Computed values

Calculations on AlCsO2 (Fd-3m) with r2SCAN meta-GGA yield a volume of 16.8 A^3/atom. As measured, AlCsO2 (Fd-3m) has a volume of 16.60 Å³/atom (diffraction).
With r2SCANh, we obtain for Ge23N32Te (R-3m) (no spin) a volume of 10.0 A^3/atom.
With r2SCAN meta-GGA, we obtain for NiGd2BaO5 (Immm) a volume of 14.1 A^3/atom. In the lab, it shows a volume of 14.07 Å³/atom (diffraction).
Calculations on Ga3LaBaO7 (Cmm2) with r2SCAN meta-GGA yield a volume of 15.1 A^3/atom.
With B3LYP, we obtain for Nb3S4 (P63/m) a volume of 20.2 A^3/atom.
With vdW-DF-cx, we obtain for Bi3LaS8 (Cm) a volume of 23.7 A^3/atom.
Calculations on Al7Co2Fe2 (C2/m) with r2SCAN meta-GGA yield a volume of 13.2 A^3/atom.
With r2SCAN+rVV10, we obtain for AlIn3BaTe7 (Pc) a volume of 36.1 A^3/atom.
With DFT-LDA, we obtain for OsErHoB6 (Pbam) a volume of 10.1 A^3/atom.
Calculations on CoGe (P-62m) (no spin) with r2SCAN meta-GGA yield a volume of 13.5 A^3/atom.
With r2SCAN meta-GGA, we obtain for Ca3LaN3 (P63/mmc) a volume of 18.7 A^3/atom.
With r2SCAN+rVV10, we obtain for Zn3HgSi21P3 (P-31m) a volume of 21.1 A^3/atom.
With HSE06 hybrid DFT, we obtain for Pb15ZnS32 (C2) a volume of 23.8 A^3/atom.
Calculations on MoZnO2F4 (Pmn21) with r2SCAN+rVV10 yield a volume of 13.3 A^3/atom.
With r2SCAN meta-GGA, we obtain for WVC2 (P63/mmc) a volume of 9.7 A^3/atom.
With r2SCAN+U, we obtain for NbNiBa2O6 (Fm-3m) a volume of 13.1 A^3/atom.
With r2SCAN+rVV10, we obtain for AuLiF6 (R-3) a volume of 11.6 A^3/atom.
With r2SCAN+rVV10, we obtain for wurtzite GeSi (P63mc) a volume of 21.1 A^3/atom.
With r2SCAN meta-GGA, we obtain for ThCu2SrS4 (C2/m) a volume of 24.0 A^3/atom.
With r2SCAN meta-GGA, we obtain for CuTe (P-3m1) a volume of 24.5 A^3/atom. Measurements on CuTe (Pmmn) find a volume of 21.37 Å³/atom (diffraction).
With r2SCAN meta-GGA, we obtain for WTi3C3N (Pm-3m) a volume of 10.0 A^3/atom.
With r2SCAN meta-GGA, we obtain for ScTa24As16S16 (Pm) a volume of 18.1 A^3/atom.
With r2SCAN meta-GGA, we obtain for Sc37Si30S7 (C2/m) a volume of 18.9 A^3/atom.
With r2SCAN+rVV10, we obtain for Sn4Sr3As4 (C2/m) a volume of 28.7 A^3/atom.
With HSE06 hybrid DFT, we obtain for Sn2La2O7 pyrochlore a volume of 13.9 A^3/atom.
Calculations on NiLu (Cmcm) with r2SCAN meta-GGA yield a volume of 18.5 A^3/atom.
Calculations on Al2Ga3Y3O12 (Ia-3d) with r2SCAN meta-GGA yield a volume of 11.2 A^3/atom.
With r2SCAN meta-GGA, we obtain for SnCd14Se16 (Cm) a volume of 29.0 A^3/atom.
Calculations on Nb2NaO5 (Cmcm) with r2SCAN meta-GGA yield a volume of 13.3 A^3/atom.
Calculations on Y3La2Si3C (P63/mcm) with r2SCAN meta-GGA yield a volume of 24.1 A^3/atom.
With r2SCAN+rVV10, we obtain for AlCuTe2 (Pca21) a volume of 27.9 A^3/atom.
With r2SCAN meta-GGA, we obtain for Ti2Si2AsTe (P4/nmm) a volume of 17.1 A^3/atom.